Calculated properties

| Compound | Symmetry | System | Functional | Remark | Result | experimental value |
|---|---|---|---|---|---|---|
| LiGaO2 | Cm | - | HSE06 | - | volume per atom 11 Å³/atom | LiGaO2 (Pna21): volume 10.75 Å³/atom (diffraction) |
| AgCsTe | P63/mmc | carriers: both | HSE06 | - | me* (HSE06, lightest direction) 0.11 m_0; HSE06 conduction-band effective mass in the heavy-mass direction 0.39 m_0; electron density-of-states effective mass (HSE06) 0.16 m_0; assured electron DOS mass mde calculated with the HSE06 hybrid functional 0.16 m_0; electron complexity factor (HSE06) 1.2; assured electron Fermi-surface complexity factor Nv*K* at the HSE06 level 1.2 | - |
| Ti3Al2MgO10 | P-1 | - | HSE06 | - | theoretical bandgap energy 4.3 eV | - |
| Na2In2Mo9Se11 | C2/c | - | HSE06 | - | net magnetization 0.0 μ_B/atom | - |
| AlCo3Cu4O8 | P2/m | - | r2SCAN+U with the gap of HSE06, with independent particles | - | 248 nm k value of the film 1.72; film n at 248 nm 2.76 | - |
| CuLaCsTe3 | Cmcm | - | r²SCAN | - | lowest principal plasma energy 0.81 eV; ratio of the second-largest to the largest principal plasma energy 0.61; solar absorptance of a flat surface 75 %; localized surface plasmon resonance quality factor −ε1/ε2 at 1550 nm 1.38; power reflection coefficient at 1550 nm 61 %; polarised reflectance contrast ΔR at 1550 nm 63 points | - |
| SnGeAs3P | P2 | - | HSE06 | - | theoretical bandgap energy 1.4 eV | - |
| WAlZnCuN4 | I-4 | - | HSE06 | - | net magnetization 0.0 μ_B/atom | - |
| HgMgO2 | R-3m | carriers: electrons | a thermal average over PBEsol's bands (fitted to HSE06's, with spin-orbit coupling) | - | electron conductivity mass m*c from the HSE06 band structure 0.450 m_0 | - |
| AlNa3F6 | R3 | (0001) surface | r²SCAN | - | E_surf 0.6 J m⁻² | - |
| HfMg2N2 | P-3m1 | - | r2SCAN+rVV10 | - | theoretical bandgap energy 0.0 eV | - |
| LuBiTi2O7 | Ima2 | - | r2SCAN+U | - | volume per atom 12 Å³/atom | - |
| Na4Cd3V3O12Cl | P-43n | - | r²SCAN | - | volume per atom 19 Å³/atom | - |
| SmKO2 | P63/mmc | - | HSE06 | 4f levels left out | theoretical bandgap energy 5.4 eV | - |
| HfBaP2 | I-42d | - | HSEsol | - | ΔHf -1.0 eV atom⁻¹ | - |
| Be2Ge5N8 | Pnma | - | HSE06 | - | theoretical direct band gap 3.95 eV; theoretical band gap in the presence of spin-orbit coupling 3.95 eV | - |
| Be3CdSe4 | I-42m | - | HSE06 | - | net magnetization 0.0 μ_B/atom | - |
| CuLi2Sb | P63/mmc | - | Boltzmann equation in r2SCAN | without scattering by electrons; metallic, and in good metals electrons carry most of the heat; the lattice part leaves out scattering by electrons, so may be too high | lattice thermal conductivity anisotropy ratio κ_max/κ_min at 300 K (BTE, r2SCAN) 2.07; smallest principal value of the lattice thermal conductivity tensor at 300 K from the Boltzmann transport equation with r²SCAN 2.63 W/m·K; Tr(κL)/3 at 300 K from DFT (r2SCAN) and the Boltzmann transport equation 4.51 W/m·K | - |
| Ni3Ge | Pmmn | (201) surface, no spin | r²SCAN | - | electron work function 4.8 eV | - |
| Gd2ZnAs2O | R-3m | gap: HSE06, wavelength: 248, period: 100, width: 30, height: 150 | r2SCAN with the gap of HSE06, with independent particles | - | film n at 248 nm 2.34; 248 nm k value of the film 1.94 | - |
| SnHfGeS4 | Pnma | (001) surface | r2SCAN+rVV10 | - | VBM depth below vacuum 4.8 eV | - |
| TaCuAgCsTe4 | Pma2 | - | r²SCAN | - | volume per atom 39 Å³/atom | - |
| Au2HgO4 | I41/a | - | DD-RSH-CAM with spin-orbit coupling | - | theoretical bandgap energy 2.5 eV | - |
| Ge3O3N2 | Cmc21 | wavelength: 248, thickness: 2000, diameter: 50, bias: 3, gap: HSE06, bands: hse06 | AMSET (on HSE06's bands) | - | electron mobility in the photodiode 83.2 cm²/Vs; mobility μp of holes in the photodiode material 5.8 cm²/Vs | - |
| TaK2SbO6 | R3 | - | DD-RSH-CAM with spin-orbit coupling | - | theoretical Eg^dir − Eg (DD-RSH-CAM) 0.00 eV | - |
| BaGeSi | Pmn21 | temperature: 300 | r²SCAN | - | r2SCAN-BTE phonon thermal conductivity at 300 K, maximised over all directions 1.21 W/m·K; average lattice thermal conductivity κL at 300 K without isotope scattering (Boltzmann transport equation, r2SCAN) 1.10 W/m·K; fractional four-phonon contribution to the inverse lifetime of heat-carrying phonons at 300 K from Boltzmann transport theory at the r2SCAN level 6.1 %; phonon mean free path at 50% cumulative lattice thermal conductivity at 300 K (BTE, r2SCAN) 29.0 nm; phononic thermal conductivity κph parallel to the crystallographic a axis at 300 K from the BTE at the r2SCAN level 1.21 W/m·K; BTE-calculated b-direction phonon thermal conductivity κph at 300 K in r2SCAN 0.94 W/m·K | - |
| 2H-MoS2 | P63/mmc | carriers: holes | PBEsol, with HSE06's band energies | - | percentage of hole resistivity due to acoustic phonon scattering (rounded to the nearest 5%) 60 %; hole density-of-states effective mass (HSE06 bands) 0.71 m_0 | - |
| Fe3As | Cmcm | double counting: fixed, bands: r2scan, kelvin: 600 | r2SCAN+DMFT at 600 K with no U on the anions and a fixed double counting | - | sensitivity of the electrical resistivity to a factor-of-ten decrease in the assumed scattering rate 3 %; DMFT-calculated S²/ρ in the PM phase at 600 K 0.3 μW/(cm K²); κe(600 K) from paramagnetic DMFT 9.8 W/m·K | - |
| ScMn | P4/mmm | double counting: fixed, bands: r2scan, kelvin: 600, wavelength: 5000 | r2SCAN+DMFT at 600 K with a fixed double counting, paramagnetic, from the conductivity under 0.5 eV | - | ħω_p (DMFT, σ(ω) integrated from 0 to 0.5 eV) 3.64 eV | - |
| OsGa2 | Fddd | temperature: 300 | Boltzmann equation in PET-MAD, on a structure that the potential relaxed and DFT didn't | - | relative coherence contribution to the lattice thermal conductivity at 300 K (BTE, machine-learned potential) 3.00 %; MLIP-BTE ratio of four-phonon to total scattering for heat-conducting modes at T = 300 K 7.0 %; phonon MFP at 50% of cumulative κL at 300 K from the Boltzmann transport equation with an MLIP 26.1 nm; a-axis lattice thermal conductivity at 300 K (BTE, machine-learned potential) 6.90 W/m·K; lattice thermal conductivity along the b axis at 300 K from the Boltzmann transport equation with a machine-learning potential 8.00 W/m·K; κph ∥ c (300 K, BTE, ML potential) 10.08 W/m·K | - |
| CdZn3Mn4S8 | Cmm2 | - | r²SCAN | - | ΔHf -1.0 eV atom⁻¹ | - |
| high quartz (SiO2) | - | - | r2SCAN with the gap of HSE06, with independent particles | - | largest principal value of the long-wavelength refractive index n∞ 1.49; oscillator energy in the single-oscillator model of refractive index dispersion 15.2 eV | - |